Calculated properties

orthorhombic Al5Ir6Zr in Cmmm by r2SCAN -> unscreened plasma energy of free electrons 4.66 eV, least unscreened plasma energy over polarisations 3.35 eV, lowest plasmon 20.85 eV, sunlight absorbed by an opaque piece 47 %, daylight through a 10 nm film 34 %, width of hyperbolic range 0.00 eV
tetragonal BiMgY2 in P4/mmm by r²SCAN+rVV10 -> reflectance (450 nm) 53 %, reflectance (550 nm) 51 %, reflectance (633 nm) 50 %, reflectance (650 nm) 51 %
tetragonal AsO6Pd2 in P42/mnm by r2SCAN -> formation energy -0.7 eV per atom
rhombohedral F12Ga3K2Na in R-3m by r2SCAN -> electron density of states mass 0.57 m_e, effective density of conduction states at 300 K 1.1e+19 per cm³, distance to the next conduction band 3.51 eV, hole mass 11 m_e, hole density of states mass 21 m_e, effective density of valence states at 300 K 2.3e+21 per cm³
tetragonal La5Pd2Sn in I4/mcm by r2SCAN -> mean Bader basin volume (La) 27.1 Å³, mean Bader basin volume (Pd) 30.5 Å³, mean Bader basin volume (Sn) 42.9 Å³
tetragonal Au2Ca5Cd in I4/mcm by r2SCAN -> states at the Fermi level 0.66 per eV per atom
triclinic C15H13MnNO5 in P-1 by r²SCAN+rVV10 -> electron density of states mass 4.8 m_e, effective density of conduction states at 300 K 2.7e+20 per cm³, distance to the next conduction band of its spin 0.23 eV, distance to the conduction bottom of the other spin 0.03 eV, hole mass 26 m_e, hole density of states mass 9.3 m_e
rhombohedral Se2Te in R-3m by r²SCAN+rVV10 -> nearest neighbours (Te–Se) 2.81 Å
triclinic B6Ba3O16Si2 in P-1 by GW (G0W0@r²SCAN) -> calculated band gap 8.7 eV
tetragonal Pt4SiSn3Sr2 in P-4m2 by r2SCAN -> nearest neighbours (Pt–Si) 2.59 Å, nearest neighbours (Pt–Sn) 2.59 Å, nearest neighbours (Sr–Sn) 3.46 Å
tetragonal Ni2RuTa in P4/mmm by r2SCAN -> log moment slope with log volume 5.49, hydrostatic bulk modulus 253 GPa
tetragonal Fe3Ru in P4/mmm by r2SCAN -> magnetisation 2.08 T, spin polarisation at Fermi level 40 %
tetragonal LaNiPRhSn in P4/nmm by r2SCAN -> plasma frequency 4.31 eV, rms Fermi velocity 4.64 ×10⁵ m/s, resistivity times mean free path 13.6 ×10⁻¹⁶ Ω m², lowest plasma frequency 3.59 eV, highest plasma frequency 4.63 eV, resistivity times mean free path along best axis 12.2 ×10⁻¹⁶ Ω m²
CsPbScF6 in P312 by r2SCAN -> mean Bader charge (Cs) 0.95 e, mean Bader charge (Pb) 1.61 e, mean Bader charge (Sc) 2.24 e, mean Bader charge (F) -0.80 e
perovskite lanthanum titanium trioxide in Pnma by r²SCAN+U -> mean Bader basin volume (La) 17.6 Å³, mean Bader basin volume (Ti) 7.8 Å³, mean Bader basin volume (O) 12.6 Å³
trigonal Cs2GdNdS4 in P-3m1 by r²SCAN+rVV10 shifted to the HSE06 gap -> refractive index at long wavelengths 2.19, electronic permittivity 4.80, refractive index at 589 nm 2.30, birefringence at long wavelengths 0.068, birefringence at 589 nm 0.087, Abbe number 14
monoclinic Br8KOsTl2 in P2/m by r²SCAN+rVV10 -> field gradient Vzz (K) 1.14 ×10²¹ V/m², field gradient's asymmetry (K) 0.67, quadrupole coupling size (K) 1.67 MHz, highest NQR line (K) 0.895 MHz, field gradient Vzz (Tl) 10.3 ×10²¹ V/m², field gradient's asymmetry (Tl) 0.83
trigonal AgAlCl6Tl2 in P-3m1 by r²SCAN+rVV10 -> energy above hull 39 meV/atom, cohesive energy 3.31 eV/atom, density 4.75 g/cm³, formation energy with spin-orbit coupling -1.326 eV/atom
hexagonal AlLaSn in P-6m2 by r2SCAN -> states at the Fermi level 0.17 per eV per atom
monoclinic Li4O5Se in C2/c by r2SCAN -> electrons per atom (filled shells, Se 4p) 1.4, band centre from the valence band top (filled shells, Se 4p) -5.99 eV, electrons per atom (filled shells, O 2p) 5.1, band centre from the valence band top (filled shells, O 2p) -2.40 eV
monoclinic BaCoF6Zn in C2/c by r²SCAN+U -> calculated least direct gap 4.02 eV
monoclinic Hg3IrK2O6 in C2/m by r2SCAN -> nearest neighbours (Ir–O) 1.93 Å, nearest neighbours (Hg–O) 2.22 Å, nearest neighbours (K–O) 2.62 Å
Fe2AuAl in I4/mmm by r2SCAN -> width of hyperbolic range 0.00 eV, mean interband ε2 from 800 to 2500 nm 30
hexagonal lanthanum scandate in P63/mmc by r2SCAN -> field gradient Vzz (La) 19.2 ×10²¹ V/m², field gradient's asymmetry (La) 0.00, quadrupole coupling size (La) 95.6 MHz, highest NQR line (La) 20.5 MHz, field gradient Vzz (Sc) -9.51 ×10²¹ V/m², field gradient's asymmetry (Sc) 0.00
hexagonal Ca3Rh in P63/m by r2SCAN -> volume 30 Å³ per atom
monoclinic Au3Ni2Zn4 in C2/m by r2SCAN -> resistivity times mean free path along worst axis 12.7 ×10⁻¹⁶ Ω m²
hexagonal GeMg2SiSr2 in P-6m2 by r²SCAN shifted to the HSE06 gap -> calculated onset above band gap 0.45 eV, onset of direct absorption at 10 per μm 1.45 eV, direct absorption at 589 nm 74 per μm, efficiency of an ideal solar cell 0.5 μm thick by direct absorption 3.6 %
tetragonal Cu3FePd4 in P4/mmm by r2SCAN -> interband ε2 (3 eV) 11, interband ε2 (5 eV) 5.3
monoclinic Nd2Rb3S6Tb in C2/m by r²SCAN+rVV10 -> mean electron effective mass 0.56 electron masses
monoclinic ClPaRbTe2 in P21/m by r²SCAN+rVV10 -> calculated band gap 0.8 eV
triclinic C20H8NiS12 in P-1 by r²SCAN+rVV10 -> volume 14 Å³ per atom [observed: volume 14.08 Å³/atom (diffraction)]
Re3IBr8 in Cm by r²SCAN+rVV10 -> nearest neighbours (Re–Br) 2.41 Å, nearest neighbours (Re–I) 2.73 Å